Computed values

CrNb2Ti2N5 (space group No. 166) (R-3m ordering, 43% unlike pairs) was studied in PBEsol, where its heat of formation equals -1.3 eV atom⁻¹.
Within MACE-MPA-0 (machine-learned potential), In4CoNi7 (space group No. 187) (remark: without LO-TO splitting) is found to have an ω_max(Γ) of 232 cm-1.
Within r2SCAN, TiTaSi2 (space group No. 166) is found to have an electronic DOS in a window of about ±0.2 eV centered on the Fermi energy of 0.559 states/eV per atom and a Fermi velocity averaged over the Fermi surface of 4.401 10⁵ m/s.
Within HSE06+D3(BJ), 1T-titanium disulfide is found to have a computed E_gap of 0.6 eV. When it is measured, the band gap is 0.17 eV (1T).
Al2Ag2SeS3 (space group No. 12) was studied in HSE06, where its computed E_gap equals 3.3 eV.
Within MN12-SX, Ca2Al2S5 (space group P-3m1) is found to have a computed smallest direct gap of 3.021 eV and a harmonic average of the effective mass of holes over crystal directions of 0.805 m0.
Within PBEsol, Ga3AlAu4Te8 (space group No. 1) is found to have an electron band mass of 0.39 m0.
yttrium hexaboride (space group No. 221) ((110)-plane biaxial strain: +2%, cell clamped out of plane) was studied in PBEsol, where its electronic DOS in a window of about ±0.2 eV centered on the Fermi energy equals 0.126 states/eV per atom, its ΔE vs. the undeformed cell equals 9.327 meV atom⁻¹ and its average in-plane normal stress (+ tensile, − compressive) equals 7.513 GPa.
Sc4RhCo2Hg (space group R-3m) was studied in r2SCAN, where its net magnetization equals 0.3 μB/atom.
Zn4Cd2S5Te (space group No. 143) (fixed Mg2Zn4S5Te cell) was studied in r2SCAN, where its mean NN distance equals 2.369 Å and its mean first-shell distance at the Cd site equals 2.511 Å.
Within TASK, fcc argon (under 2 GPa pressure) is found to have an electron band mass of 0.54 m0. When Ar (solid, Fm-3m) at ambient pressure is measured, the electron mass is 0.45 m_e (from Wannier series of methyl iodide impurity, impurity absorption spectra).
Within r2SCAN+D3(BJ), PdO2F2 (space group No. 2) is found to have an a of 4.684 Å, a b lattice parameter of 5.403 Å, a c of 5.650 Å, a mass density of 4.732 g/cm3, a mean NN distance of 1.712 Å and a shortest O nearest-neighbour distance of 1.293 Å.
Within PET-OMat-S (machine-learned potential), perovskite potassium zinc fluoride ((110) biaxial strain, ε = +1.2%) is found to have a volume per atom of 14 Å^3/atom. As measured, unstrained KZnF3 (Pm-3m) has a volume of 13.29 Å³/atom (diffraction).
CdPb5Se3Te3 (space group No. 156) ((11-20) biaxial strain, ε = -3%) was studied in r2SCAN, where its volume per atom equals 30 Å^3/atom.
Within PET-OMat-S (machine-learned potential), CoPtCu6 (space group P-6m2) is found to have a volume per atom of 12 Å^3/atom.
AuLiH2 (space group No. 166) was studied in GW (G₀W₀@r2SCAN), where its computed smallest direct gap equals 1.129 eV.
Ag2NiFe (space group No. 99) (fixed FeNiCu2 cell) was studied in PBEsol+DMFT, where its maximum dynamically screened moment of a d shell in the paramagnetic state equals 1.701 μB, its largest instantaneous d-electron local moment equals 2.268 μB and its quasiparticle mass renormalization equals 3.312.
Within HSE06, Ca2Ta2O7 (space group Fd-3m) (-0.5% uniaxial strain along [110]) is found to have a computed smallest direct gap of 3.763 eV, a ΔE vs. the undeformed cell of 0.336 meV atom⁻¹ and a longitudinal stress in uniaxial tension (+) or compression (−) of -1.400 GPa.
Within WC, BiGaSe4 (space group No. 65) is found to have a volume per atom of 28 Å^3/atom.
Cu3Pb3Se5Te (space group P3m1) was studied in HSE06 (remark: doubtful: it includes the strain energy of another functional's geometry), where its heat of formation equals -0.2 eV atom⁻¹.
Within r2SCAN, Al2Ti6Ni3Ir (space group No. 156) is found to have a computed E_gap of 0.0 eV.
Within rev-vdW-DF2, SrNa4Te2F2 (space group No. 123) is found to have a volume per atom of 32 Å^3/atom.
Within rev-vdW-DF2, B3N2P (space group No. 42) (under 1 GPa pressure) is found to have an optical absorption threshold at 10 per micron of 2.215 eV, a 589 nm reflectivity of 33.94 %, a n at 589 nm of 3.787, an extinction coefficient κ (λ = 589 nm) of 0.127, a n at 193 nm of 1.738 and an extinction coefficient κ (λ = 193 nm) of 0.764.
nickel diphosphide (space group No. 205) (fixed PtP2 cell) was studied in PET-MAD-S 1.6 (machine-learned potential), where its Hill shear modulus equals 65.78 GPa, its E_Hill equals 142.7 GPa, its C11 equals 174.8 GPa, its C12 equals -1.43 GPa, its C44 equals 54.00 GPa and its ν_VRH equals 0.085.